Within r²SCAN, ordered Ta₀.₅Nb₀.₅Ru₃ (No. 123) is found to have an electronic density of states near the Fermi level (within about 0.2 eV) of 1.097 states/eV per atom.
Zr3GeO8 (P4/mmm) was studied in SevenNet-l3i5 (machine-learned potential), where its mean atomic volume equals 11 Å³ per atom. Experimentally, Zr3GeO8 (I-42m) has a volume of 10.91 Å³/atom (diffraction).
Within PBE+D3(BJ), OSSn (No. 129) is found to have an electronic density of states near the Fermi level (within about 0.2 eV) of 0.435 states/eV per atom.
CoAl (cobalt aluminide) (No. 166) ((0001) in-plane biaxial strain of +0.5%) was studied in GGA-PBE, where its net magnetization equals 0.7 Bohr magnetons per atom.
Within MACE-MPA-0 (machine-learned potential), RuIr2Co3 (P3m1) is found to have a mean atomic volume of 13 Å³ per atom.
PbCaHfSnO6 (F-43m) was studied in GGA-PBE, where its mean atomic volume equals 14 Å³ per atom.
Within CHGNet 0.3.0 (machine-learned potential), fluorite-type silicon dioxide (No. 225) is found to have a mean atomic volume of 8 Å³ per atom. Measurements on SiO2 (P3221) find a volume of 12.54 Å³/atom (diffraction).
An isolated sheet of GeSb₄SnTe₈ (uniaxial strain of +2% parallel to the shortest primitive vector) was studied in HSE03, where its ionization potential (IP) equals 5.0 eV.
AgCuIn (P3m1) was studied in PET-OMat-S (machine-learned potential), where its mean atomic volume equals 18 Å³ per atom.
Within GGA-PBE, GeC (germanium carbide) (No. 8) (uniaxially strained by +2.4% along [010], zero transverse strain) is found to have an electronic density of states near the Fermi level (within about 0.2 eV) of 0.171 states/eV per atom, a strain energy E_s of 6.828 meV/atom and a uniaxial stress (tension positive) of 6.821 GPa.
Within r²SCAN, NaSn₂ (No. 139) is found to have an electronic density of states near the Fermi level (within about 0.2 eV) of 0.428 states/eV per atom.
Within GGA-PBEsol, CaZrO3 (P4mm) is found to have an electron effective mass m* of 0.64 m0.
Within SevenNet-l3i5 (machine-learned potential), LiNa₂S₃ (No. 38) ((001) in-plane biaxial strain of +1%) is found to have a mean atomic volume of 21 Å³ per atom.
Within GGA-PBE, ordered Si₀.₅Ge₀.₅O₂ (No. 119) is found to have a calculated bandgap energy of 3.1 eV.
Within GGA-PBEsol, TiS2 (P-3m1) (-1.5% biaxial strain in the (0001) plane) is found to have an electronic density of states near the Fermi level (within about 0.2 eV) of 0.218 states/eV per atom and a mean carrier speed at the Fermi energy of 3.889 10⁵ m/s.
Within GGA-PBE, rock-salt HfN (Fm-3m) is found to have an electronic density of states near the Fermi level (within about 0.2 eV) of 0.307 states/eV per atom, a mean carrier speed at the Fermi energy of 10.73 10⁵ m/s, a Hill-averaged shear modulus G_H of 162.2 GPa, an E_VRH of 405.5 GPa, a c11 of 584.3 GPa and a c12 of 113.3 GPa. When it is measured, the shear modulus is 141 GPa (isotropic average), the Young's modulus is 420 GPa (ceramic, 298 K, 5% porosity), the C11 is 679 GPa (295 K, neutron scattering) and the C12 is 119 GPa (rock salt).
Within r²SCAN, GeO₆Si₂ (No. 21) (+3.6% (100) biaxial strain, out-of-plane dimension fixed) is found to have a strain energy E_s of 31.60 meV/atom and a half-trace of the in-plane stress tensor (compression negative) of 9.244 GPa.
Within GGA-PBEsol, elpasolite (dipotassium sodium hexafluoroaluminate) is found to have a calculated bandgap energy of 6.7 eV.
Within GGA-PBEsol, InO₃Sc (No. 155) ((0001) in-plane biaxial strain of -3%) is found to have a strain energy E_s of 23.50 meV/atom and a half-trace of the in-plane stress tensor (compression negative) of -10.16 GPa.
ordered WSi₀.₅Ge₁.₅ (No. 38) was studied in RPBE, where its E_f equals 0.1 eV atom⁻¹.
S₂SeZn₃ (No. 44) ((010) in-plane biaxial strain of -3%) was studied in Stillinger-Weber (force field), where its mean atomic volume equals 20 Å³ per atom.
Ag₆AuCo₅ (No. 156) was studied in BLYP, where its calculated bandgap energy equals 0.0 eV.
Within GGA-PBE, an isolated sheet of ordered InTe₀.₅Se₀.₅ (+1% in-plane biaxial strain) (remark: doubtful) is found to have an electron affinity of 4.4 eV.
Within MACE-MPA-0 (machine-learned potential), ordered GaTe₀.₅S₀.₅ (No. 166) is found to have a mean atomic volume of 23 Å³ per atom.
Within PET-OMat-S (machine-learned potential), CoFeS₂ (No. 166) is found to have an E_f of -0.1 eV atom⁻¹.
Within rSCAN, NbTi3Si2Ge2 (Pmmm) (at 5 GPa) is found to have an electronic density of states near the Fermi level (within about 0.2 eV) of 0.535 states/eV per atom.
Bi₂GeIn₂S₇ (No. 164) was studied in LDA (remark: doubtful: it includes the strain energy of another functional's geometry), where its E_f equals -0.5 eV atom⁻¹.
Within GGA-PBEsol, ordered GeS₀.₅Se₁.₅ (No. 5) ((001) in-plane biaxial strain of -1.2%) is found to have a calculated smallest direct gap of 1.619 eV.
As₂Bi₂Zn₄Zr (No. 123) was studied in GGA-PBEsol, where its density equals 7.573 g cm⁻³, its mean nearest-neighbour distance equals 2.670 angstrom, its unit cell dimension a equals 3.901 angstrom, its length of lattice vector c equals 13.26 angstrom and its mean distance between the bismuth site and the 4 closest atoms equals 2.744 angstrom.
Within PBE0@PBE, BiSeCl (bismuth selenochloride) (No. 62) (under 4.5 GPa) is found to have a calculated bandgap energy of 2.3 eV.
AsClMn₂ (No. 156) was studied in MACE-MPA-0 (machine-learned potential) (remark: not the ground state; without LO-TO splitting), where its maximum zone-center phonon frequency (no LO-TO splitting) equals 241 cm⁻¹.
BaSr2Nb3O9 (P4/mmm) was studied in GGA-PBE (remark: doubtful), where its electronic density of states near the Fermi level (within about 0.4 eV) equals 0.234 states/eV per atom.